Computed values

| compound | space group | method | remark | energy of formation [eV per atom] | lab value |
|---|---|---|---|---|---|
| ordered InGa0.5Al0.5S3 | R3 | SevenNet-l3i5 (machine-learned potential) | - | -0.63 | - |
| NbWSSe3 | P3m1 | LAK | doubtful: it includes the strain energy of another functional's geometry | -0.71 | - |
| In3N2Sb | I-4m2 | MACE-MPA-0 (machine-learned potential) | - | 0.17 | - |
| O5VW | I4mm | WC | - | -2.22 | - |
| CuNb3 | Pm-3m | PET-OMat-S (machine-learned potential) | - | 0.15 | - |
| CaCu5-type Ni5Th | - | DFT-PBEsol | - | -0.41 | formation enthalpy -209 kJ/mol, or -0.361 eV per atom (give or take 0.02, by direct synthesis calorimetry) |
| In4TeSe2S | Cm | DFT-PBE | - | -0.39 | - |
| InAgO | P4/mmm | DFT-PBE | - | -0.22 | - |